DFT results

- Ti6O (P-31c), ε_biax = +1% in the (0001) plane: GFN1-xTB (tight binding) mean atomic volume 16.0 Å³ per atom; vs experiment: unstrained Ti6O (P-31c): volume = 15.49 Å³/atom (diffraction)
- Ag4Ga (I-42m): PET-OMat-S (machine-learned potential) (remark: without LO-TO splitting) highest Γ-point phonon frequency 224 1/cm
- Ba2IrCuAl4 (Amm2): PET-OMat-S (machine-learned potential) (remark: without LO-TO splitting) highest Γ-point phonon frequency 323 1/cm
- Hg3Zn2Se5 (R3m): DFT-r2SCAN enthalpy of formation -0.45 eV atom⁻¹